Calculated properties

According to LDA, Nb2CN (R-3m) (+1.2% biaxial strain in the (0001) plane) has an average volume per atom of 10.7 Å³ per atom.
At the r2SCAN level, Ni7Hf4Ge6 (Im-3m) (-0.8% uniaxial strain along [001]) shows an average volume per atom of 14.1 Å³ per atom.
At the PET-OMat-S (machine-learned potential) level, dimagnesium plumbide (Fm-3m) (-2% uniaxial strain along [110]) (remark: without LO-TO splitting) shows a highest Γ-point phonon frequency of 202 cm^-1.
According to HSE06@PBE, Al2BaTe4 (I422) has a calculated band gap of 2.02 eV.
At the PBE level, Pd7AuIn4 (P-6m2) (at 8 GPa) shows an average DOS within approximately ±0.4 eV of the Fermi level of 0.348 states/eV per atom.
At the PBEsol level, SnPb3S4 (P4/mmm) (+2.4% biaxial strain in the (110) plane) shows an elastic strain energy of 13.39 meV/atom and a half-trace of the in-plane stress tensor (compression negative) of 3.319 GPa.
At the PBEsol level, CuW (P4/mmm) (-3% biaxial strain in the (001) plane) (remark: doubtful) shows an elastic strain energy of 24.41 meV/atom.
According to PW91, Pd4Ni3 (R-3m) (spins alternating (11-20) planes) (remark: doubtful) has an average DOS within approximately ±0.4 eV of the Fermi level of 1.716 states/eV per atom.
At the PBEsol level, Mg4ZrSiO8 (C2/m) shows a ΔEf of -2.89 eV/atom.
According to PBEsol, Ni2FeBe (P4/mmm) has a calculated band gap of 0.00 eV.
At the LAK level, ZrHfNO (R3m) shows a calculated band gap of 0.00 eV.
According to PBEsol, L11 NiCu (R-3m) has a ΔEf of 0.01 eV/atom.
According to PBE+D3(BJ), SmSI-type hafnium chloronitride (+1.5% biaxial strain in the (0001) plane) has a lowest q = 0 optical phonon frequency ν_opt (minus sign if imaginary) of 107.8 cm^-1, an average ε∞ of 5.112, a directionally averaged long-wavelength refractive index of 2.261 and an optical birefringence (extraordinary minus ordinary) of -0.357.
At the PBEsol level, Pb2HfZrO6 (P4mm) (+2% biaxial strain in the (100) plane, other dimensions held) shows an elastic strain energy of 10.50 meV/atom and a half-trace of the in-plane stress tensor (compression negative) of 5.715 GPa.
According to PBE+D4, ZnSiO3 (Cm) (-2% biaxial strain in the (001) plane) has a conduction-band effective mass of 0.32 mₑ.
At the rigid-ion Morse (force field) level, BST 50/50 (Amm2) (+2.4% shear strain between [010] and [001]) (remark: doubtful) shows an elastic strain energy of 1.203 meV/atom and a shear stress τ of 1.296 GPa.
According to PBE, SbBr4 (Cmmm) (remark: doubtful) has an average DOS within approximately ±0.4 eV of the Fermi level of 0.280 states/eV per atom.
According to PBEsol, ordered Si0.25Ge0.75 (P-4m2) (-2% biaxial strain in the (001) plane) has an average volume per atom of 21.5 Å³ per atom.
According to PET-OMAD-S (machine-learned potential), TiCa2SiO6 (Fm-3m) has an average volume per atom of 10.1 Å³ per atom. As measured, TiCa2SiO6 (Fm-3m) has a volume of 10.17 Å³/atom (diffraction).
At the MS2 level, VTiLa2O6 (Fm-3m) shows an average DOS within approximately ±0.2 eV of the Fermi level of 0.337 states/eV per atom, an electron spin polarization in an energy window around EF of 18.47 % and a maximum spin magnetic moment on a single atom of 1.829 Bohr magnetons.
According to AM05, PtRu (R-3m) has an average DOS within approximately ±0.2 eV of the Fermi level of 1.365 states/eV per atom and a mean carrier speed at the Fermi energy of 4.471 10⁵ m/s.
According to RPBE, FePd (P4/mmm) (on the lattice of NiFe) has a net magnetic moment μ of 1.57 μB/atom. As measured, unstrained FePd (alloy, Fm-3m) has a saturation moment per atom of 1.685 μB (magnetic induction).
At the LDA level, NiPdCoMn (Pmmm) shows a net magnetic moment μ of 1.39 μB/atom.
At the PBEsol level, ordered Sn0.25Si0.75 (R3m) shows an average volume per atom of 23.3 Å³ per atom.
At the PBE level, ScInN2 (C2/m) (+2.4% uniaxial strain along [001]) shows a longest Sc bond length in the first coordination shell of 2.355 Å and a mean transverse strain ε_trans of -0.548 %.
According to WC, dilithium sulfide (P63/mmc) has a shear modulus (VRH average) of 23.99 GPa, a Young's modulus (Voigt–Reuss–Hill average) of 61.28 GPa, a Poisson's ratio (Voigt–Reuss–Hill average) of 0.277, a longitudinal acoustic velocity (polycrystalline average) of 6.544 km s⁻¹ and a polycrystalline transverse sound velocity of 3.634 km s⁻¹.
At the r2SCAN level, Ge4S2SeTe (Pm) (+2% uniaxial strain along [100], other dimensions held) shows a calculated band gap of 0.91 eV.
At the PBE level, ZnCdMg2O4 (Pm) (-1.6% biaxial strain in the (001) plane) shows an average volume per atom of 13.1 Å³ per atom.
According to PBEsol, W2NbCN2 (Pm) has an average volume per atom of 11.0 Å³ per atom.
At the PBEsol level, rock-salt lanthanum monosulphide (Fm-3m) (at 4.5 GPa) shows an average DOS within approximately ±0.2 eV of the Fermi level of 0.516 states/eV per atom and a mean carrier speed at the Fermi energy of 7.551 10⁵ m/s.
At the PBEsol level, AlGaIn4P6 (Cm) shows a calculated lowest direct band-gap energy E_dir of 0.964 eV.
According to PBE, SnGeSi4O12 (C2) has a calculated lowest direct band-gap energy E_dir of 3.705 eV.